Simulation summary

We ran DFT-LDA on Ti₃Co₂Al₃ (P-62m, #189) and found that its mean density of states in a window of roughly ±0.4 eV centred on EF is 0.634 states/eV per atom.

When the Ta₈Nb₃ (110) surface (C2/m, #12) (13.3 Å slab) is calculated with r²SCAN, the average nearest-neighbor distance ⟨dNN⟩ is 2.763 Å, the slab thickness between the outermost nuclei is 12.33 Å and the closest atom–atom distance is 2.618 Å.

We ran optB88-vdW on a Sn substitutional on Al (site 2 of 3) in Sr₂AuAg₃Al₄ (C222, #21) (1/12 substitution) (remark: doubtful: it includes the strain energy of another functional's geometry) and found that its substitution energy E_sub is 0.08 eV.

We ran r²SCAN0 on a S substitutional on Te (site 4 of 6) in ordered Cd₀.₅Hg₀.₅Te (P3m1, #156) (1/24 substitution) and found that its computed largest eigenvalue gap in the neighborhood of the Fermi level is 1.322 eV and its computed highest occupied to lowest unoccupied eigenvalue gap is 1.322 eV.

We ran HSE12 on the Y₆CoCu₅ (001) surface (Immm, #71) (14.4 Å slab) (remark: doubtful: it includes the strain energy of another functional's geometry) and found that its surface energy σ is 1.12 J/m2.

When F substituting for O (site 3 of 3) in Ca3SiO5 (P63mc) (1 in 20) is calculated with r²SCAN, the substitution energy E_sub is 2.10 eV.

When CeRu₄Sn₆ (I-42m, #121) is calculated with HSE, the V/N is 20.7 Å³/atom.

Experimentally, LiCN (Pnma) has a formation enthalpy of -121 kJ/mol. We ran HSE on LiCN (Pnma, #62) and found that its ΔHf is -0.30 eV atom⁻¹.

Measurements on In (I4/mmm) find a volume of 26.02 Å³/atom (diffraction). When hcp In is calculated with PET-OMat-S (machine-learned potential), the V/N is 27.8 Å³/atom.

We ran GGA-PBEsol on Mn₂FeCo₂Ni₇ (P4mm, #99) and found that its mean density of states in a window of roughly ±0.4 eV centred on EF is 1.139 states/eV per atom, its DOS spin polarization near EF is 5.19 % and its highest spin moment of any atom is 3.056 Bohr magnetons.

We ran r²SCAN on the Sr₂Ca (110) surface (I4/mmm, #139) (5.8 Å slab) and found that its average nearest-neighbor distance ⟨dNN⟩ is 3.927 Å, its slab thickness between the outermost nuclei is 2.977 Å and its closest atom–atom distance is 3.912 Å.

Measurements on Bi2CuO4 (P4/ncc) find a work function of 5.79 eV (film, UPS secondary-electron cutoff). We ran HISS on the (100) surface of Bi2CuO4 (I4/mmm) (7.8 Å film) and found that its work function φ is 5.59 eV.

When L12 TaCo₃ (Pm-3m, #221) is calculated with GGA-PBEsol, the mean density of states in a window of roughly ±0.2 eV centred on EF is 0.956 states/eV per atom and the mean Fermi velocity ⟨vF⟩ is 2.622 10⁵ m/s.

We ran HISS on the AgAlO₂ (110) surface (I-42d, #122) (10.5 Å slab) (remark: doubtful: it includes the strain energy of another functional's geometry) and found that its surface energy σ is 1.47 J/m2.

When a C substitutional on N (site 1 of 3) in InGa₅N₃As₃ (P3m1, #156) (1/12 substitution) is calculated with MS1 (remark: doubtful), the total spin moment per cell is 0.999 Bohr magnetons.

When the Mo₃Ge₂Si₄ (101) surface (I4/mmm, #139) (9.6 Å slab) is calculated with HSE, the mean density of states in a window of roughly ±0.2 eV centred on EF is 0.289 states/eV per atom.

When undoped Rb2TeBr6 (Fm-3m) is measured, the optical gap is 2.07 eV (powder, UV-visible absorption edge). We ran HSE on an I substitutional on Br (1-fold site) in Rb₂TeBr₆ (I4/m, #87) (1/24 substitution) and found that its computed largest eigenvalue gap in the neighborhood of the Fermi level is 2.598 eV and its computed highest occupied to lowest unoccupied eigenvalue gap is 2.598 eV.

We ran rMS-RPBEl on HfTiV₃Mo₂ (C2/m, #12) and found that its mean density of states in a window of roughly ±0.4 eV centred on EF is 1.325 states/eV per atom.

We ran r²SCAN on Y6As4PBi (C2/m) and found that its D_calc is 5.830 g/cm^3, its average nearest-neighbor distance ⟨dNN⟩ is 2.877 Å, its length of lattice vector a is 7.214 Å, its unit-cell edge length b is 12.47 Å, its cell length c is 7.199 Å and its angle between the a and c axes of the conventional cell is 109.3 deg.

When HfZrBr₄Cl₂ (C2, #5) is calculated with HSE03, the computed electronic band gap is 0.39 eV.

When Bi substituting for Al in Cu3Al (Pmmn) (1 in 8) is calculated with MACE-MPA-0 (machine-learned potential), the substitution energy E_sub is 2.24 eV.

We ran HSE on the BaNiF₄ (010) surface (Cmc2₁, #36) (7.2 Å slab) and found that its computed electronic band gap is 5.35 eV.

We ran r²SCAN on the (110) surface of Hf4ZrC5 (I4/mmm) (4.6 Å film) and found that its work function φ is 2.94 eV.

When the NbPt₂ (110) surface (I4/mmm, #139) (4.8 Å slab) is calculated with r²SCAN, the work function φ is 4.70 eV.

We ran r²SCAN on the RuBiSb (010) surface (P2₁/c, #14) (6.8 Å slab) and found that its E_vac − E_CBM is 4.54 eV.

When an Y substitutional on Ta in TaSi₂ (P3₂12, #153) (1/9 substitution) is calculated with r²SCAN, the mean density of states in a window of roughly ±0.4 eV centred on EF is 0.254 states/eV per atom.

When Nb₂Co₅Ir (I4/mmm, #139) is calculated with DFT-LDA (remark: doubtful: it includes the strain energy of another functional's geometry), the mixing energy relative to NbIr₃ and NbCo₃ in the Pm-3m structure is 22.05 meV/atom.

We ran HSE12s on the V₄CrMn (110) surface (P4/mmm, #123) (6.1 Å slab) (remark: doubtful: it includes the strain energy of another functional's geometry) and found that its surface energy σ is 3.55 J/m2.

When TiGe₂ (P6₂22, #180) is calculated with r²SCAN-L (remark: doubtful: it includes the strain energy of another functional's geometry), the ΔHf is -0.32 eV atom⁻¹.

We ran GGA-PBEsol on RuIr (P-3m1, #164) and found that its ΔHf is -0.02 eV atom⁻¹.

We ran PET-OMat-S (machine-learned potential) on neutral antisite W on the Mo sublattice in TaW₆Mo (P4/mmm, #123) (relative to the pure elements, supercell of 32 atoms) and found that its defect formation enthalpy ΔHf is 0.03 eV.

When a Cs substitutional on Ba (12-fold site) in Ba₃SrNb₂O₉ (P-3m1, #164) (1/9 substitution) is calculated with DSH, the computed largest eigenvalue gap in the neighborhood of the Fermi level is 4.178 eV, the total spin moment per cell is 1 Bohr magnetons and the highest spin moment of any atom is 0.205 Bohr magnetons.